First-principles data

1. TiHfGe2 (space group P-6m2): GGA-PBEsol volume 17.2 Å³ per atom
2. rhombohedral Ag3Cu3Al2 (space group R-3m, #166): PET-OMat-S (machine-learned potential) formation energy -0.06 eV per atom
3. rhombohedral Zn3InGaO6 (space group R3m, #160), +3% strain applied along the [0001] axis: PBE+D3(BJ) electron effective mass 0.16 electron masses; vs experiment: unstrained Zn3InGaO6 (R-3m): electron mass 0.2 m_e (Seebeck coefficient against carrier density)
4. rhombohedral CoPtSi4 (space group R-3m, #166), fixed CoNiSi4 cell: r²SCAN mean distance to the nearest neighbour 2.238 Å, mean distance from the Pt site to its 8 nearest neighbours 2.382 Å